Within LDA, YRuPO (space group P4/nmm) (remark: doubtful: it includes the strain energy of another functional's geometry) is found to have an E_f of -2.22 eV atom⁻¹.

Within HSE06, La2PtAl3 (space group R-3m, no. 166) (remark: doubtful: it includes the strain energy of another functional's geometry) is found to have an E_f of -0.82 eV atom⁻¹.

Ni2CuAl (space group Pmmm, no. 47) was studied in LDA, where its E_f equals -0.40 eV atom⁻¹. Experimentally, Ni2CuAl (alloy, Pm-3m) has a formation enthalpy of -155.6 kJ/mol (high-temperature direct reaction calorimetry).

Within vdW-DF3-opt2, AgMg2GaS4 (space group I-42m) is found to have an E_f of -1.08 eV atom⁻¹.

Pd2Tl3 (space group P-3m1, no. 164) was studied in GGA-PBEsol, where its E_f equals -0.16 eV atom⁻¹.

Within GGA-PBEsol, Mg3MoAs4 (space group Pmn21) is found to have an E_f of -0.13 eV atom⁻¹.

LaZrCo2Ge2 (space group P-3m1) was studied in GGA-PBEsol, where its E_f equals -0.70 eV atom⁻¹.

Within GGA-PBEsol, LiAgMgSiSe3Te (space group P1, no. 1) is found to have an E_f of -0.63 eV atom⁻¹.

Within r²SCAN, BaAl2 (space group Fd-3m, no. 227) is found to have an E_f of -0.24 eV atom⁻¹.

Sr2CdI6 (space group P-31m, no. 162) was studied in r2SCAN+D4, where its E_f equals -1.75 eV atom⁻¹.

Within SevenNet-l3i5 (machine-learned potential), Cd2BeS2Te (space group I-4m2, no. 119) is found to have an E_f of -0.57 eV atom⁻¹.

RbC (space group Immm) was studied in r²SCAN, where its E_f equals 0.12 eV atom⁻¹.